With r2SCAN meta-GGA, we obtain for CoNi2Ta (Amm2) (+3% (001) biaxial strain) a first-shell Ni bond distance (max.) of 2.825 Å and a lattice strain perpendicular to the (001) planes of -2.289 %.
Calculations on MnPb4S2Te3 (I4mm) with GGA-PBEsol yield a crystal density of 7.732 g cm⁻³, an average distance from each atom to its closest neighbor of 2.888 Å, a cell parameter a of 4.343 Å, a c lattice constant of 30.30 Å and an average distance from the Mn site to its 6 nearest neighbors of 2.948 Å.
Calculations on BLaPt3 (P4mm) with HSE06 hybrid DFT yield a bulk modulus B of 177 GPa.
With r2SCAN+rVV10, we obtain for GeIn4STe6 (P-3m1) (-2% (0001) biaxial strain) a cell parameter a of 4.102 Å, a c lattice constant of 23.76 Å, a crystal density of 6.376 g cm⁻³, an average distance from each atom to its closest neighbor of 2.863 Å, a minimum first-shell distance around Ge of 2.924 Å and a first-shell Ge bond distance (max.) of 2.924 Å.
With GGA-PBEsol, we obtain for Hg4PbS5 (I4/mmm) (under 2 GPa) a volume of 21 Å³ per atom.
Calculations on LaYO3 (R-3) (at 3 GPa) with PET-OMat-S (machine-learned potential) yield a volume of 16 Å³ per atom.
Calculations on GeBi2Te4 (R-3m) (-3.6% uniaxial strain along [11-20], other dimensions held) with r2SCAN+rVV10 yield a directional harmonic mean hole mass ⟨1/mh*⟩⁻¹ of 0.118 m0, an E(ε) − E(0) of 11.03 meV per atom and a uniaxial stress (+ tensile, − compressive) of -3.135 GPa.
Calculations on CuK5O2Pt (P4/mmm) with GGA-PBEsol yield a bulk modulus B of 23 GPa.
Calculations on K2NiF4-type Ca2GeO4 (I4/mmm) with DFT-LDA yield a directional harmonic mean hole mass ⟨1/mh*⟩⁻¹ of 1.193 m0.
With r2SCAN+D3(BJ), we obtain for C10H10Cl4N2Pt (C2/m) a volume of 11 Å³ per atom. Measurements on C10H10Cl4N2Pt (C2/m) find a volume of 11.74 Å³/atom (173 K, diffraction).
With EAM (force field), we obtain for TaW7 (P4/mmm) (+2% (100) biaxial strain) a volume of 16 Å³ per atom.
With GGA-PBEsol, we obtain for Mo2NbO6Ti (R3) (under 10 GPa) a DOS within ~0.2 eV of EF of 0.684 states/eV per atom and a maximum spin magnetic moment on a single atom of 0.000 Bohr magnetons.
With GGA-PBEsol, we obtain for Cu7Nb6 (R-3m) a bulk modulus B of 186 GPa.
With GGA-PBEsol, we obtain for Mn4Ni5 (I4/mmm) (+3% biaxial strain in the (001) plane) (remark: not the ground state) a DOS within ~0.2 eV of EF of 0.945 states/eV per atom, a spin polarization ratio near the Fermi energy of 58.41 %, a maximum spin magnetic moment on a single atom of 2.898 Bohr magnetons, an E(ε) − E(0) of 13.55 meV per atom and a mean in-plane stress σ∥ (positive = tensile) of 6.030 GPa.
With TASK, we obtain for Al3Co2HfNi2 (P-4m2) a DOS within ~0.2 eV of EF of 0.678 states/eV per atom.
With GGA-PBEsol, we obtain for ordered ZnS0.5Se0.25Te0.25 (P3m1) (uniaxial strain ∥ [0001]: -1%) a volume of 22 Å³ per atom.